Calculations on MnCrIr2O5F3 (space group P21/c, No. 14) with r2SCAN+U yield a mean atomic volume of 11.1 Å^3/atom. With r²SCAN, we obtain for Hg3TeI4 (space group R3c) a mean atomic volume of 45.0 Å^3/atom. Calculations on potassium lithium cobalt sulfide (KLiCoS2) (space group P21/c, No. 14) with r²SCAN yield a mean atomic volume of 20.2 Å^3/atom. Calculations on ytterbium nickel phosphide (YbNi4P2) (space group P42/mnm, No. 136) with r²SCAN yield a mean atomic volume of 12.5 Å^3/atom. In experiments on it, the volume is 12.75 Å³/atom (diffraction). Calculations on Cs2Co2O5 (space group C2/m) with r2SCAN+U yield a mean atomic volume of 23.3 Å^3/atom. Calculations on thallium manganese iron selenide (Tl3MnFeSe4) (space group C2, No. 5) with r²SCAN yield a mean atomic volume of 28.4 Å^3/atom. With HSE, we obtain for BiHf2O3F5 (space group Cm, No. 8) a mean atomic volume of 12.8 Å^3/atom. Calculations on tungsten chloride (WCl5) (space group C2/c, No. 15) with r2SCAN+U+rVV10 yield a mean atomic volume of 24.8 Å^3/atom. With r²SCAN, we obtain for rubidium potassium tantalum selenide (Rb2KTaSe4) (space group P-1, No. 2) a mean atomic volume of 38.1 Å^3/atom. Calculations on Na3Mn2O5 (space group C2/m) with r2SCAN+U yield a mean atomic volume of 10.5 Å^3/atom. Calculations on rubidium silver tantalum oxide (RbAgTa2O6) (space group Fm-3m, No. 225) with r²SCAN yield a mean atomic volume of 12.8 Å^3/atom. Calculations on Zn7(ClO4)(NO3)13 (space group P3) with r2SCAN+rVV10 yield a mean atomic volume of 11.0 Å^3/atom.